{"compound": "Heusler Ni2MnSn", "space_group": "Fm-3m", "measured": "formation enthalpy -119 kJ/mol (give or take 0.03, by high-temperature direct reaction calorimetry)", "method": "DFT-r2SCAN", "remark": "doubtful: it includes the strain energy of another functional's geometry", "energy of formation [eV per atom]": -0.26}
{"compound": "Ba2CoNiTe4", "space_group": "P4mm", "method": "SevenNet-l3i5 (machine-learned potential)", "remark": "without LO-TO splitting", "top optical phonon [cm⁻¹]": 155}